## monoclinic RbNaFeCl₄ (space group P2₁)
r2SCAN+U+rVV10 results
total magnetic moment per atom: 0.00 μB/atom

## tetragonal FeRh₆Cu (space group P4/mmm)
r²SCAN results
total magnetic moment per atom: 0.69 μB/atom

## orthorhombic Ba₂AgNpSe₅ (space group Cmc2₁)
r2SCAN+rVV10 results
total magnetic moment per atom: 0.00 μB/atom

## tetragonal Fe₂NiAl (space group P4/mmm)
r²SCAN results
total magnetic moment per atom: 1.33 μB/atom
experiment: Fe2NiAl (inverse Heusler, Hg2CuTi type, F-43m): saturation moment per atom 1.115 μB (SQUID magnetometry)